We ran SevenNet-0+D3(BJ) (machine-learned potential) on ordered In2S1.5Se1.5 in P2/m ((001) in-plane biaxial strain of +3%) and found that its energy relative to the unstrained cell is 12.87 meV/atom and its mean in-plane stress, positive in tension is 2.777 GPa. When ordered Mg0.5Zn0.5O in Cmmm is calculated with PBE (remark: without LO-TO splitting), the top optical phonon is 570 cm-1. When La2YSc3O9 in P4/mmm is calculated with r2SCAN, the density is 5.471 g/cm³, the mean distance to the nearest neighbour is 2.172 Å, the lattice constant a is 4.027 Å, the lattice constant c is 12.08 Å and the mean distance from the Sc site to its 6 nearest neighbours is 2.014 Å. We ran r2SCAN on Na2CO3 in C2/m ((010) in-plane biaxial strain of -1%) and found that its mean electron mass is 0.62 m_e. When tetragonal LiYO2 in I41/amd is calculated with PBEsol, the elastic constant C11 is 236.5 GPa, the elastic constant C12 is 126.0 GPa, the elastic constant C13 is 79.23 GPa and the elastic constant C33 is 87.04 GPa. When CaTeO3 in P21/m is calculated with r2SCAN, the calculated smallest direct gap is 3.208 eV. When Cs2CuAlBr6 in P4/mmm is calculated with PET-OMAD-S (machine-learned potential), the bulk modulus is 25 GPa. When ordered Si0.5Sn0.5 in Pm is calculated with r2SCAN (remark: doubtful), the density of states within about 0.2 eV of the Fermi level is 0.040 states/eV per atom. When YScGaN3 in C2/m is calculated with PBE, the volume is 12.3 Å³/atom. We ran MACE-MPA-0 (machine-learned potential) on Pb2PdO3 in Immm and found that its energy of formation is -0.91 eV/atom. We ran PBE on GaBiO3 in R-3c and found that its calculated smallest direct gap is 2.527 eV. When A-type Y2O3 is calculated with PBE, the calculated smallest direct gap is 4.406 eV. In experiments on Y2O3 (Ia-3), the band gap is 5.8 eV. When Zn4SeS3 in P-43m is calculated with HSE06@PBE, the calculated band gap is 3.03 eV. We ran PBEsol on Cd4HgSe2Te3 in Imm2 ((100) in-plane biaxial strain of +0.5%) (remark: doubtful: the gap is so narrow that the bands may be crossed or inverted) and found that its calculated band gap is 0.05 eV. When Y2GaAl2N5 in R3m is calculated with PET-OMAD-S (machine-learned potential), the elastic constant C44 is 21.22 GPa, the Poisson's ratio (Hill average) is 0.353, the longitudinal speed of sound in a polycrystal is 6.663 km/s, the transverse speed of sound in a polycrystal is 3.174 km/s and the elastic Debye temperature is 446.4 K. We ran PBEsol on anatase HfO2 in I41/amd (remark: doubtful) and found that its shear modulus (Hill average) is 46.45 GPa, its Young's modulus (Hill average) is 128.9 GPa, its Poisson's ratio (Hill average) is 0.387, its longitudinal speed of sound in a polycrystal is 5.493 km/s, its transverse speed of sound in a polycrystal is 2.356 km/s and its elastic Debye temperature is 329.5 K. In experiments on HfO2 (P21/c), the shear modulus is 109.2 GPa (powder, sonic resonance at room temperature) and the Debye temperature is 484 K (polycrystal, from elastic constants, from sonic-resonance elastic moduli). In experiments on HfO2 (monoclinic, P21/c), the Young's modulus is 240 GPa (298 K). In experiments on HfO2 (phase not stated), the Poisson's ratio is 0.2.